Computed values

Formula, Space group, Case, Theory, Remark, Calculated band gap [eV], experimental value
SrCdC2N4, P2/m, -, DD-r2SCANH, -, 4.53, -
Mg5ZnO6, P-4m2, at 1.5 GPa, DD-r2SCANH, -, 5.94, -
MgZrTeO6, P312, +3% biaxial strain in the (11-20) plane, DD-RSH-CAM, -, 6.00, -
MgPb4Se5, Immm, -, HSE06, -, 0.86, -
ordered Si0.5Ge0.1Sn0.4, I-4m2, at 8 GPa, PBEsol0+SOC, -, 1.15, -
stishovite (silica), P4_2/mnm, -3% uniaxial strain along [100], PBEsol+D3, -, 5.74, "unstrained SiO2 (P42/mnm): optical gap 8.75 eV (single crystal, 290 K, optical absorption threshold)"
YLuPdZnO6, R3, -, LDA, -, 1.64, -
ordered In0.25Ga0.25Al0.5P, R3m, -, MS2, -, 1.46, -
Ga2Te2BrI, Cm, -, DD-r2SCANH, -, 2.34, -
CTe2 (carbon ditelluride), Pa-3, -, rVV10, -, 1.05, -
LaPtGe, I4_1md, -, SCAN+rVV10, -, 0.00, "band gap 0 eV (a metal, no gap)"
ScGa4AlSb6, P3m1, -, HSE06, -, 0.95, -
PbCdSe2, R3m, on the lattice of PbHgSe2, HSE06, -, 1.74, -
ZnSn2, C2/m, -, HSE06, -, 0.00, -
HgTeSeS, C2/m, -, LDA, -, 0.35, -
Cs2PbF6, P-3m1, at 6 GPa, AM05, -, 3.87, -
ordered BaTe0.5S0.5, P4/mmm, -, HSE06, -, 2.53, -
Mg2WRh3, P4/mmm, -, r²SCAN, -, 0.00, -
Hg3Zn4Se7, R3, -, DD-PBE0, -, 0.90, -
Mg2SiSe4, Fd-3m, -, HSE06, -, 0.94, -
KInS2, R3m, -, HSE06, -, 2.99, -
ordered Ge0.375Si0.625, I-42m, -, HSE06, -, 1.04, -
Heusler NbRu2Al, -, +1.5% uniaxial strain along [111], HSE06, doubtful, 0.23, -
CaY3Pt4Zn2, C2, on the lattice of CaY3Pt4Cd2, r²SCAN, -, 0.00, -
PS, C2/c, at 4 GPa, HSE06+D3, -, 2.39, -
K2LiScBr6, I4/m, -, HSE06, -, 4.57, -
ordered In2STe1.5Se0.5, P1, +1% biaxial strain in the (010) plane, HSE06, -, 1.91, -
Mo2Pb3Sb, Fmm2, on the lattice of Mo2Sn3Sb, rSCAN, -, 0.00, -
Lu2PdZnO6, R-3, -, BEEF-vdW, -, 1.48, -
ordered Cd0.2Mg0.8S0.4Se0.6, R3m, -, DSH, -, 3.98, -
ordered In0.5Al1.5BP3, P3m1, -, HSE06, -, 0.32, -
MgAsPN4, Cc, -, SCAN, -, 3.09, -